Computed values

At the PBEsol+DMFT at 600 K, paramagnetic level, orthorhombic SmMnO₃ (remark: 4f moments left out; 4f levels left out) shows a highest DMFT-calculated instantaneous local moment along the quantization axis of 3.96 μ_B, a largest long-lived local moment along one axis in paramagnetic DMFT of 3.87 μ_B and a DMFT spectral gap in the paramagnetic state of 1.2 eV. At the PBEsol+DMFT at 600 K, paramagnetic level, Mn₂O(PO₄) in C2/c shows a highest DMFT-calculated instantaneous local moment along the quantization axis of 4.85 μ_B, a largest long-lived local moment along one axis in paramagnetic DMFT of 4.84 μ_B and a DMFT band gap in the paramagnetic phase of 2.55 eV. According to r2SCAN+DMFT at 600 K, paramagnetic, AgSnF₆ (silver tin fluoride) in P-1 has a highest DMFT-calculated instantaneous local moment along the quantization axis of 0.96 μ_B, a largest long-lived local moment along one axis in paramagnetic DMFT of 0.92 μ_B and a DMFT band gap in the paramagnetic phase of 4.8 eV. According to PBEsol+DMFT at 600 K, paramagnetic, Y₂Ru₂O₇ (yttrium ruthenium oxide) in Fd-3m has a highest DMFT-calculated instantaneous local moment along the quantization axis of 2.07 μ_B, a largest long-lived local moment along one axis in paramagnetic DMFT of 1.65 μ_B and a DMFT band gap in the paramagnetic phase of 0.0 eV. According to PBEsol+DMFT at 600 K, paramagnetic, BaMn₂O₄ (barium manganese oxide) in P2₁/m has a highest DMFT-calculated instantaneous local moment along the quantization axis of 3.99 μ_B, a largest long-lived local moment along one axis in paramagnetic DMFT of 3.91 μ_B and a DMFT band gap in the paramagnetic phase of 1.58 eV. According to r2SCAN+DMFT at 600 K, paramagnetic, double perovskite Ba₂NiWO₆ has a highest DMFT-calculated instantaneous local moment along the quantization axis of 1.92 μ_B, a largest long-lived local moment along one axis in paramagnetic DMFT of 1.88 μ_B and a DMFT band gap in the paramagnetic phase of 3.6 eV. Experimentally, Ba2NiWO6 (Fm-3m) has a band gap of 3.2 eV (powder, UV-visible diffuse reflectance). According to PBEsol+DMFT at 600 K, paramagnetic, Ca₂MnO₄ (calcium manganese oxide) in I4/mmm has a highest DMFT-calculated instantaneous local moment along the quantization axis of 3.10 μ_B, a largest long-lived local moment along one axis in paramagnetic DMFT of 2.89 μ_B and a DMFT spectral gap in the paramagnetic state of 1.6 eV. At the PBEsol+DMFT at 600 K, paramagnetic level, NaMoO₂ (sodium molybdenum oxide) in R-3m shows a highest DMFT-calculated instantaneous local moment along the quantization axis of 2.82 μ_B, a largest long-lived local moment along one axis in paramagnetic DMFT of 2.63 μ_B and a DMFT band gap in the paramagnetic phase of 0.95 eV. According to PBEsol+DMFT at 600 K, paramagnetic, Na3CrF6 in P21/c has a highest DMFT-calculated instantaneous local moment along the quantization axis of 3.02 μ_B and a largest long-lived local moment along one axis in paramagnetic DMFT of 2.93 μ_B. According to PBEsol+DMFT at 600 K, paramagnetic, 4H-SrMnO₃ has a highest DMFT-calculated instantaneous local moment along the quantization axis of 3.12 μ_B, a largest long-lived local moment along one axis in paramagnetic DMFT of 2.90 μ_B and a DMFT band gap in the paramagnetic phase of 1.97 eV. In experiments on SrMnO3 (4H hexagonal perovskite, P63/mmc), the band gap is 2.5 eV (film, UV-Vis transmission). At the r2SCAN+DMFT at 600 K, paramagnetic level, HfTi2O6 in C2/m shows a highest DMFT-calculated instantaneous local moment along the quantization axis of 1.14 μ_B and a largest long-lived local moment along one axis in paramagnetic DMFT of 0.00 μ_B. At the PBEsol+DMFT at 600 K, paramagnetic level, Ba2Ru2O7 in Fd-3m shows a highest DMFT-calculated instantaneous local moment along the quantization axis of 2.59 μ_B, a largest long-lived local moment along one axis in paramagnetic DMFT of 2.22 μ_B and a DMFT band gap in the paramagnetic phase of 0.0 eV.